{"compound": "barium cadmium sulfide Ba₂CdS₃", "space_group": "Pnma", "method": "r²SCAN", "volume [Å³/atom]": 28.4, "experiment": "volume 27.77 Å³/atom (diffraction)"}
{"compound": "lithium barium telluride Li₂BaTe₂", "space_group": "I4/mmm", "method": "r2SCAN+rVV10", "volume [Å³/atom]": 28.2}
{"compound": "chalcopyrite CuGaTe2", "space_group": "I-42d", "method": "HSE06+D3", "volume [Å³/atom]": 26.2}
{"compound": "lanthanum platinum silicide La₂Pt₃Si₅", "space_group": "Ibam", "method": "r²SCAN", "volume [Å³/atom]": 18.1}
{"compound": "Y₄Te₃Se₂S₂", "space_group": "C2/m", "method": "r2SCAN+rVV10", "volume [Å³/atom]": 28.6}
{"compound": "Li₆Au₃Tl intermetallic", "space_group": "P2₁/m", "method": "r²SCAN", "volume [Å³/atom]": 16.2}
{"compound": "cadmium beryllium sulfide Cd₃BeS₄", "space_group": "Pmn2₁", "method": "r²SCAN", "volume [Å³/atom]": 22.0}
{"compound": "Sc₃TaOs₄ intermetallic", "space_group": "Im3̄m", "method": "r²SCAN", "volume [Å³/atom]": 16.2}